Q: What does optB88-vdW give for NbV2Sb (Ama2)?
A: The electronic DOS in a window of about ±0.2 eV centered on the Fermi energy is 0.674 states/eV per atom.

Task: estimate the rev-vdW-DF2 result for S (C2221) (-1.5% biaxial strain in the (001) plane).
Answer: atomic volume 24 A^3/atom
In experiments on unstrained S (Fddd), the volume is 25.78 Å³/atom (diffraction).

Task: estimate the PBEsol result for Mg3BN3 (P4/mmm).
Answer: elastic tensor component C33 267.8 GPa, elastic tensor component C44 20.68 GPa, ν_VRH 0.313, longitudinal sound velocity vl (polycrystalline) 8.174 km s⁻¹, S-wave velocity of the polycrystalline material 4.266 km s⁻¹ and Debye temperature (elastic) 645.6 K

Q: What does PBEsol give for Mo2W2Nb3 (R-3m)?
A: The atomic volume is 16 A^3/atom.

Q: What does PBEsol give for ordered CsSrP0.5As0.5 (P4mm) (remark: without LO-TO splitting)?
A: The ω_max(Γ) is 190 cm⁻¹.

Task: estimate the PBEsol result for Al8NiTi2 (P4/mmm) (constrained to the Zr2NiAl8 lattice).
Answer: ρph(300 K) in the ab plane 29.54 μΩ cm, ρph(300 K) along c 55.05 μΩ cm, electron-phonon coupling strength λ 0.442 and mean free path of electrons at 300 K 4.795 nm

Task: estimate the r2SCAN+D3(BJ)-ATM result for post-perovskite SnCaO3.
Answer: static dielectric constant 12
Experimentally, SnCaO3 (perovskite, Pnma) has a static permittivity of 14 (ceramic, 293 K, at 1 MHz).

Task: estimate the PBEsol result for In2Pd (I4/mcm).
Answer: bulk modulus 92 GPa